| formula | space group | system | method | remark | result | experiment |
|---|---|---|---|---|---|---|
| WTaCAl | R3m, #160 | - | DFT (PBE) | - | formation energy per atom -0.2 eV per atom | - |
| TiRuIrAl | P4mm | - | DFT (PBEsol) | - | lattice parameter a 3.042 Å; length of lattice vector c 5.978 Å; calculated density 11.05 g/cm^3; average nearest-neighbor distance ⟨d$_{NN}$⟩ 2.601 Å; minimum first-shell coordination distance d$_{min}$ of Ir 2.628 Å; distance from iridium to the furthest atom in its first coordination sphere 3.042 Å | - |
| YSc2AlN4 | P2 | - | DFT (PBE) | - | formation energy per atom -1.5 eV per atom | - |
| Pb$_{2}$CdSn$_{2}$Te$_{5}$ | P4mm, #99 | - | PET-MAD-S 1.6 (machine-learned potential) | - | volume per atom 32 Å^3/atom | - |
| cupric selenate | Cmcm, #63 | - | r2SCAN meta-GGA | doubtful: it includes the strain energy of another functional's geometry | formation energy per atom -0.7 eV per atom | CuSeO4 (phase not stated): formation enthalpy -114.36 kcal/mol (298 K) |
| CuTaO$_{3}$ | Cmcm, #63 | - | MACE-MPA-0 (machine-learned potential) | doubtful: it relaxed to a cell whose proportions differ from the given one's by over 8% | volume per atom 17 Å^3/atom | - |
| KRbFBr | Pmmm, #47 | at 2 GPa | HSE06@PBE | - | computed direct band gap 5.985 eV | - |
| AuCu$_{2}$Cl$_{3}$ | Cmc2$_{1}$, #36 | - | PBEsol+U | - | conduction-band effective mass 0.35 m_0 | - |
| c-zirconium(IV) oxide | - | at 9 GPa | r2SCAN meta-GGA | - | computed direct band gap 4.481 eV | ZrO2 (monoclinic, P21/c) at ambient pressure: smallest direct gap 5.3 eV (electron energy loss spectroscopy) |
| GeSSe | - | 2D sheet, -1.5% biaxial strain in its plane | DFT-LDA | doubtful: the k-mesh, or the interpolation on it, may be too coarse | E$_{vac}$ − E$_{F}$ 5.8 eV | - |
| Bi$_{3}$VTaO$_{9}$ | P2$_{1}$, #4 | - | r2SCAN meta-GGA | - | maximum spin magnetic moment on a single atom 1.000 Bohr magnetons | - |
| BaSrZr$_{2}$O$_{6}$ | Amm2, #38 | - | DFT (PBE) | doubtful: it includes the strain energy of another functional's geometry | formation energy per atom -3.4 eV per atom | - |
| TiTaFe6 | P63/mmc | - | DFT (PBE) | - | lattice parameter a 5.163 Å; length of lattice vector c 8.796 Å | - |
| CrFeCl$_{4}$ | Cm, #8 | - | DFT-LDA | - | volume per atom 19 Å^3/atom | - |
| MgZn4O5 | I-4 | -2% biaxial strain in the (001) plane | DFT (PBEsol) | - | directionally averaged hole effective mass (harmonic mean) 0.563 m_0; strain energy per atom 3.222 meV per atom; mean in-plane stress (negative in compression) -2.139 GPa | - |
| Al$_{5}$GaAs$_{4}$Sb$_{2}$ | P1, #1 | +1% biaxial strain in the (100) plane | DFT (PBE) | - | volume per atom 26 Å^3/atom | - |